Computed values

| formula | symmetry | functional | ΔE_f [eV/atom] | lab value |
|---|---|---|---|---|
| PuScB4 | P6/mmm | DFT (r2SCAN) | -0.70 | - |
| Pd2AgAl | P4/mmm | DFT (r2SCAN) | -0.62 | - |
| Cs1 F7 W1 | Pa-3, cubic | r2SCAN+U | -2.96 | - |
| Ca24 Co5 O36 Ti1 | P-3, trigonal | r2SCAN+U | -2.78 | - |
| Bi2 O6 Sr1 | P-31m, trigonal | r2SCAN+rVV10 | -1.54 | - |
| MgCdSn2P4 | I-4 | r2SCAN+rVV10 | -0.28 | - |
| Na1 Nb1 O5 Rb1 Sm1 | P4/nmm, tetragonal | DFT (r2SCAN) | -2.92 | - |
| SrMg2(PO4)2 | P21/c | hybrid DFT (HSE06) | -2.84 | - |
| La3 Pt1 Si3 | Imm2, orthorhombic | DFT (r2SCAN) | -0.97 | - |
| Sb1 Sc4 Te3 | I4/mmm, tetragonal | DFT (r2SCAN) | -1.25 | - |
| Al1 Ta3 | Cmcm, orthorhombic | r2SCAN+rVV10 | -0.18 | Al1 Ta3 (phase not stated): formation enthalpy -37.2 kJ/mol (298 K, Knudsen effusion mass spectrometry) |
| O4 Si1 Th1 | I41/amd, tetragonal | hybrid DFT (HSE06) | -3.50 | formation enthalpy -2118 kJ/mol (by oxide melt solution calorimetry) |
| Cu8 Ga7 Ir1 O16 | P1, triclinic | DFT (r2SCAN) | -1.20 | - |
| Al1 C2 Cr2 Ti1 | P63/mmc, hexagonal | DFT (r2SCAN) | -0.43 | - |
| TaPt3 | P21/m | DFT (r2SCAN) | -0.77 | - |
| petedunnite (CaZnSi2O6) | C2/c | DFT (r2SCAN) | -2.87 | - |
| NaGaO2 | R-3m | hybrid DFT (HSE06) | -1.89 | - |
| defect chalcopyrite ZnGa2Se4 | - | DFT (r2SCAN) | -0.77 | - |
| B2 Ta1 W1 | Amm2, orthorhombic | DFT (r2SCAN) | -0.64 | - |
| Al7 Cu1 O48 W12 | P1, triclinic | DFT (r2SCAN) | -2.48 | - |
| Cd1 Hg2 S4 Zn1 | I-4, tetragonal | r2SCAN+rVV10 | -0.53 | - |
| CdZn3S4 | P-43m | r2SCAN+rVV10 | -0.91 | - |
| pyrochroite Mn(OH)2 | - | r2SCAN+U+rVV10 | -1.47 | formation enthalpy -698.7 kJ/mol, or -1.448 eV/atom (single crystal, 298 K) |
| CsCoO2 | Cmce | r2SCAN+U | -1.41 | - |